{"compound": "tetragonal BiGa2AgTe2", "space_group": "#119", "method": "PBEsol", "enthalpy of formation [eV atom⁻¹]": -0.10}
{"compound": "tetragonal AlSb", "space_group": "#136", "system": "-0.5% [110] uniaxial strain", "method": "LDA", "volume per atom [Å^3/atom]": 29.8, "lab value": "unstrained AlSb (F-43m): volume = 28.86 Å³/atom (diffraction)"}
{"compound": "Pb2Cd2S3Te", "space_group": "Cm", "system": "-0.8% uniaxial strain along [010]", "method": "PBE0", "remark": "doubtful: the step to a band edge, which was taken from another method's bands, may not hold here", "theoretical E_g [eV]": 1.87}
{"compound": "monoclinic RhTeS2", "space_group": "#12", "method": "PET-OMat-S (machine-learned potential)", "frequency of the lowest Γ-point optical mode (negative values denote imaginary frequencies) [1/cm]": 63.96}
{"compound": "monoclinic AlGa4As2Sb3", "space_group": "#8", "method": "LDA", "volume per atom [Å^3/atom]": 25.5}
{"compound": "orthorhombic Zn3MgCsP3", "space_group": "#25", "method": "PBEsol", "frequency of the lowest Γ-point optical mode (negative values denote imaginary frequencies) [1/cm]": 49.59}
{"compound": "rhombohedral InTi2N", "space_group": "#166", "method": "rVV10", "enthalpy of formation [eV atom⁻¹]": -1.03}
{"compound": "monoclinic TiZrZn2N4", "space_group": "#10", "method": "PET-MAD-S 1.6 (machine-learned potential)", "incompressibility [GPa]": 202}